BaSnF6 (barium hexafluorostannate) [R-3m, No. 166]
functional: PET-MAD-S 1.6 (machine-learned potential)
formation energy: -3.4 eV/atom

LaPdCuZn [R3m, No. 160], ε_biax = -2.4% in the (11-20) plane
functional: PBEsol
lowest optical phonon at the zone centre (negative if imaginary): 85.45 cm⁻¹

CsNaCdSe2 [I-4m2], on the lattice of CsNaCdS2
functional: r2SCAN
mean distance to the nearest neighbour: 2.921 Å
mean distance from the Se site to its 4 nearest neighbours: 2.722 Å

SrAgZnAl2 [Imm2]
functional: r2SCAN
density of states within about 0.2 eV of the Fermi level: 0.470 states/eV per atom
Drude plasma energy (mean over directions): 5.639 eV
resistivity times mean free path, ρλ (mean over directions): 12.46 10⁻¹⁶ Ω m²

BaB2SnO6 [R-3, No. 148]
functional: DD-RSH-CAM
calculated band gap: 8.0 eV

NbN (niobium(III) nitride) [I4_1md, No. 109]
functional: r2SCAN
volume: 11 Å³/atom
experimental value: NbN (Fm-3m): volume = 10.50 Å³/atom (diffraction)

YNi2B2C (yttrium nickel borocarbide) [I4/mmm, No. 139]
functional: HSE06
calculated band gap: 0.0 eV
experimental value: band gap = 0 eV (a metal, no gap)

ZnP2 (zinc diphosphide) [Pna2_1, No. 33]
functional: PET-OMat-S+D3(BJ) (machine-learned potential)
volume: 19 Å³/atom
experimental value: ZnP2 (P41212): volume = 19.99 Å³/atom (diffraction)

Ta2Mo3VC3 [P3m1, No. 156]
functional: r2SCAN
density: 10.74 g/cm³
mean distance to the nearest neighbour: 2.115 Å
lattice constant a: 3.053 Å
lattice constant c: 14.11 Å
mean distance from the Mo site to its 3 nearest neighbours: 2.118 Å

ordered Rb1.5K0.5S [P-4m2, No. 115]
functional: PET-OMat-S (machine-learned potential)
volume: 39 Å³/atom

Sc2GeC [P63/mmc]
functional: PBEsol
density of states within about 0.2 eV of the Fermi level: 0.290 states/eV per atom
shear modulus (Hill average): 75.33 GPa
Young's modulus (Hill average): 183.6 GPa
elastic constant C11: 210.1 GPa
elastic constant C12: 67.40 GPa
elastic constant C13: 50.11 GPa

NbSi2C3 [P3m1, No. 156]
functional: r2SCAN
formation energy: -0.1 eV/atom

NaAgLiRhH6 [P3m1, No. 156]
functional: r2SCAN
remark: doubtful: the cell and its end members may not have kept one structure
energy of mixing from Na2LiRhH6 and Ag2LiRhH6 in the P-3m1 structure: 10.76 meV/atom

LaMnFeSi2 [I-4m2, No. 119]
functional: r2SCAN
volume: 18 Å³/atom

Zn2TiGeO6 [R3, No. 146]
functional: PBEsol
mean electronic relative permittivity: 5.660
long-wavelength refractive index (mean over directions): 2.379
birefringence (extraordinary less ordinary index): -0.051

RbCaH2F [P4/mmm], +0.8% uniaxial strain along [100]
functional: PBEsol
lowest optical phonon at the zone centre (negative if imaginary): 61.99 cm⁻¹
mean electronic relative permittivity: 2.889
long-wavelength refractive index (mean over directions): 1.700